HSE predicts that LiTbS2 (#166) (remark: 4f levels left out) has a calculated energy gap of 2.7 eV.
HSE predicts that BiCoO3 (R-3) has a calculated energy gap of 3.2 eV. Measurements on BiCoO3 (tetragonal perovskite, P4mm) find a band gap of 1.7 eV (powder, soft X-ray emission and absorption).